Simulation summary

- Ga₄PAs₃ (space group Cm, no. 8): PET-MAD-S 1.6 (machine-learned potential) formation energy per atom -0.46 eV atom⁻¹
- Ga₂Co₃Ni₂Fe₃ (space group P4mm, no. 99): MACE-MPA-0 (machine-learned potential) formation energy per atom -0.16 eV atom⁻¹
- GaNb₃ (space group Pm3̄m, no. 221), on the lattice of Nb3Si: DFT (PBE) (remark: doubtful: the k-mesh, or the interpolation on it, may be too coarse) average DOS within approximately ±0.2 eV of the Fermi level 1.105 states/eV per atom, average Fermi velocity 3.441 10⁵ m/s
- TiNbC2 (space group R-3m): DFT (PBEsol) crystallographic density Dx 6.538 g/cm³, avg. NN distance rNN 2.179 Å, a 3.096 Å, c-axis lattice parameter 15.13 Å, ⟨dNN⟩ (Nb site, 6-fold coordination) 2.204 Å
- Sn₂VTiS₈ (space group C2/m, no. 12): HSE06 hybrid DFT maximum local spin moment 0.957 μB
- Re₇W (space group Pmmm, no. 47): PET-OMat-S (machine-learned potential) (remark: without LO-TO splitting) highest-frequency Γ mode without LO–TO splitting 183 cm^-1
- VCaSrO₄ (space group I4mm, no. 107), +4.5% shear strain between [110] and [001]: CHGNet 0.3.0 (machine-learned potential) ΔE vs. the undeformed cell 3.422 meV/atom, τ 1.921 GPa
- Al₄GaP₅ (space group Imm2, no. 44): MACE-MPA-0+D3(BJ) (machine-learned potential) formation energy per atom -0.55 eV atom⁻¹
- wurtzite MgTe (space group P63mc), -0.75% biaxial strain in the (0001) plane: optB88-vdW V/N 34.2 Å3/atom; vs experiment: unstrained MgTe (P63mc): volume 33.00 Å³/atom (diffraction)
- MgGeO₃ (space group R3̄, no. 148), on the lattice of MgSiO3: DFT (PBE) static εr 9.0; vs experiment: unstrained MgGeO3 (Pbca): static permittivity 6.8 (polycrystal, microwave dielectric measurement)
- Ni₁₂PdCoMn₂ (space group I4/mmm, no. 139): PET-OMat-S (machine-learned potential) (remark: without LO-TO splitting) highest-frequency Γ mode without LO–TO splitting 290 cm^-1
- InN (space group F-43m): PET-MAD-S 1.6 (machine-learned potential) bulk modulus B0 138 GPa; vs experiment: InN (P63mc): bulk modulus 125.5 GPa (powder, x-ray diffraction in a diamond-anvil cell)
- BaSrHfTiO6 (space group F-43m): DFT (PBEsol) formation energy per atom -3.34 eV atom⁻¹
- Hf₄SSe₆Te (space group P3m1, no. 156), -1.5% uniaxial strain along [1-100]: PBE+D3(BJ) V/N 24.1 Å3/atom
- GeSi₅N₈ (space group I4̄, no. 82), +1% biaxial strain in the (110) plane: DFT (PBE) me* 0.66 m₀
- Mg₃B₂O₆ (space group Pnnm, no. 58), -4.5% biaxial strain in the (010) plane: DFT (PBEsol) me* 0.46 m₀
- SiSn (space group Imm2, no. 44): PBE0 calculated direct band gap 0.926 eV
- MgBaK₂P₂O₈ (space group P3̄m1, no. 164): DFT (PBEsol) static εr 14.6
- CrCdAgF₆ (space group P3̄1c, no. 163): r2SCAN meta-GGA magnetic moment 0.33 μB per atom
- K2Au4CdS4 (space group Ibam), +0.5% biaxial strain in the (010) plane: DFT (PBE) longest S bond length in the first coordination shell 2.328 Å
- Ni₈CoFe₂Mn (space group Pmm2, no. 25): MEAM (force field) GH 85.72 GPa, isotropic Young's modulus in the Voigt–Reuss–Hill (VRH) scheme 222.8 GPa
- InGaSe2 (space group R3m): SevenNet-l3i5+D3(BJ) (machine-learned potential) GH 12.36 GPa, isotropic Young's modulus in the Voigt–Reuss–Hill (VRH) scheme 32.44 GPa, elastic stiffness constant C11 67.82 GPa, elastic stiffness constant C12 33.74 GPa, elastic stiffness constant C13 10.30 GPa, elastic stiffness constant C33 37.01 GPa
- SnCO₄ (space group I4̄, no. 82), +2.4% biaxial strain in the (001) plane, other dimensions held: GW (G0W0@PBE) calculated direct band gap 5.206 eV
- stannite CoCu₂SiS₄, -0.8% biaxial strain in the (001) plane: r2SCAN meta-GGA V/N 17.4 Å3/atom; vs experiment: unstrained CoCu2SiS4 (I-42m): volume 17.87 Å³/atom (diffraction)